Crystal  Symmetry  System  Theory  Remark  Result  experiment
NbAg4  I4/m  -  PET-OMat-S (machine-learned potential)  -  volume 17.8 A^3/atom  -
TiNbC  P-3m1  P-3m1 order with 12% unlike pairs  GGA-PBEsol  -  density of states within about 0.4 eV of the Fermi energy 0.747 states/eV per atom  -
SnZn₃Rh₄  I4/mmm  -  r²SCAN  -  density of states within about 0.2 eV of the Fermi energy 0.300 states/eV per atom  -
CrPt12Zn3  P4/mmm  -  HSE  -  total magnetic moment per atom 0.16 μB/atom  -
ordered AlP₀.₅Sb₀.₅  I-42d  -0.8% axial strain in the [100] direction  HSE  doubtful  electron band mass 0.36 mₑ  -
VInCaF₆  P312  +1% axial strain in the [0001] direction  PBEsol+DMFT  -  largest screened d-shell local moment in the paramagnetic phase 1.965 μ_B; highest instantaneous on-site magnetic moment of the d electrons 2.081 μ_B  -
TiMnO3  R3c  -0.8% biaxial strain in the (0001) plane  GGA-PBEsol  -  volume 10.4 A^3/atom  unstrained TiMnO3 (R-3): volume = 10.89 Å³/atom (diffraction)
Cd₆SrAs₂  P4/mmm  under 3 GPa  GGA-PBEsol  -  calculated band gap Eg 0.00 eV  -